MVS predicts that neutral Ag on the Au site (Ag_{Au}) (site 3 of 3) in Ag1 Au4 Ge3 La2 [P-4m2, no. 115] (30-atom simulation cell) has a density of states N(E) averaged over approximately EF ± 0.4 eV of 0.392 states/eV per atom.
DFT-LDA gives a (010)-oriented surface of O6 Sr1 W2 [C2/m, no. 12] (4.4 Å thick) (remark: doubtful: it includes the strain energy of another functional's geometry) a γ_surf of 1.37 J m-2.
r2SCAN+D3(BJ) predicts that a sheet of SnSSe [P63mc] (1 layer) has a me* of 0.34 m₀.
HISS gives Mo incorporated on the Ru sublattice (Mo_{Ru}) in Cu2 Ru1 Ta1 [I4/mmm, no. 139] (site fraction 1/9) a density of states N(E) averaged over approximately EF ± 0.4 eV of 0.338 states/eV per atom.
As measured, MgO2 (Pa-3) has an optical gap of 4.41 eV (nanostructure, UV-Vis absorption). hybrid DFT (HSE06) gives Br substituting for O in MgO2 [Pa-3] (1 in 32) a calculated largest energy gap near the Fermi level of 3.181 eV, a calculated electronic gap between occupied and empty levels of 3.181 eV, a net spin magnetic moment per cell of 1 μ_B and a max. atomic spin moment ms of 0.595 μ_B.
DFT (r2SCAN) gives a (110)-oriented surface of Ba2 Bi1 Fe1 O6 [Fm-3m, no. 225] (8.7 Å thick) (remark: not the ground state) a nearest-neighbor distance averaged over all atoms of 2.092 Å, a slab thickness between the outermost nuclei of 8.222 Å and a shortest interatomic contact of 1.678 Å.
PET-OMAD-S (machine-learned potential) gives a (11-20)-oriented surface of Ba2 Cl2 P1 Tl1 [P-6m2, no. 187] (8.9 Å thick) a γ_surf of 0.33 J m-2.
hybrid DFT (HSE06) gives a film, in (010) orientation, of Ba2 In1 P1 Pb1 (thickness ≈ 10 Å, indices referred to the ordered cell, Al substituted for the outermost In) an ionization potential of 3.30 eV.